Simulation summary

| formula | symmetry | theory | remark | result | observed |
|---|---|---|---|---|---|
| Na3CrO4 | I-42m | r2SCAN+rVV10 | the magnetic order is undecided | net moment 0.12 μB/atom | - |
| Rb₂PaTaSe₆ | P6₃mc | DFT-HSE06 | - | computed band gap 0.38 eV | - |
| Ba3BiAs | R-3 | DFT-r2SCAN | - | computed band gap 0.89 eV | - |
| Li₂Ti₃Al₅ | Pmma | DFT-r2SCAN | - | volume 16.2 Å³/atom | - |
| ferrosoferric oxide | I2₁2₁2₁ | r2SCAN+U | - | volume 10.8 Å³/atom | Fe3O4 (Fd-3m): volume = 10.57 Å³/atom (diffraction) |
| GaAl₂CrO₆ | R3 | r2SCAN+U | - | computed least direct gap 3.95 eV | - |
| HfNiH | Cmcm | DFT-r2SCAN | - | energy of formation -0.43 eV/atom | - |
| Sc₂Sn₃I₈Br₄ | P1̄ | DFT-HSE06 | - | computed least direct gap 2.58 eV | - |